Simulation summary

At the r2SCAN+SOC level, the tetragonal RuTa<sub>2</sub>W (1 1 0) surface (space group P4/mmm) (6.7-Å-thick slab) shows a work function of 4.71 eV.
According to optB88-vdW, a substitutional antimony impurity at the phosphorus site (4-fold site) in a sheet of C<sub>2</sub>PTa (1/8 substitution) (remark: doubtful) has a work function of 5.60 eV.
At the r²SCAN level, a (110)-oriented film of IrV (thickness: approx. 8 Å) shows a work function of 4.87 eV.
According to PBEsol, the L12 TiZn<sub>3</sub> (1 1 1) surface (8.9-Å-thick slab) has a work function of 4.15 eV.
According to PBE, the tetragonal AgAl<sub>3</sub>La (1 0 0) surface (space group I4mm) (10.9-Å-thick slab) has a work function of 3.91 eV.
At the PBE level, the tetragonal SiTa<sub>2</sub> (1 0 1) surface (space group I4/mcm) (3.9-Å-thick slab) shows a work function of 3.89 eV.
At the WC level, a (100)-oriented film of Ge<sub>4</sub>MnNb (film thickness ca. 8 Å, Miller indices {001} referred to the underlying tetragonal lattice) shows a work function of 4.53 eV.
At the PBEsol level, a (010)-oriented film of NiSi (approx. thickness 10 Å, Pd instead of the outermost Ni) shows a work function of 4.95 eV.
At the LDA level, the tetragonal Al<sub>2</sub>Ga (0 0 1) surface (space group I4/mmm) (17.6-Å-thick slab) shows a work function of 4.15 eV.
According to PBEsol, a (001)-oriented film of HfNi (approx. thickness 8 Å, Zr instead of the outermost Hf) has a work function of 4.00 eV.
At the PBE level, a (100) film of BaSi (about 8 Å thick, with Y for the outermost Ba) shows a work function of 3.81 eV.
In the lab, Te2W (Pmn21) shows a work function of 4.9 eV ((001) face, laser ARPES). At the optB86b-vdW level, an ultrathin sheet of orthorhombic Te<sub>2</sub>W (space group Pmn2<sub>1</sub>) (1-layer) shows a work function of 4.54 eV.
According to PBE, the monoclinic As<sub>2</sub>Nb (0 1 0) surface (space group C2/m) (6.8-Å-thick slab) has a work function of 4.48 eV.
According to PBEsol, the (010) surface of Ag2InSn (space group P21/m) (7.4 Å film) has a work function of 4.29 eV.
At the LDA level, the rhombohedral NiPd (11-20) surface (space group R-3m) (8.0-Å-thick slab) shows a work function of 4.83 eV.
In experiments on Lu (hcp, P63/mmc), the work function is 3.3 eV. According to r²SCAN, the hexagonal Lu (0001) surface (space group P6<sub>3</sub>/mmc) (5.5-Å-thick slab) has a work function of 3.39 eV.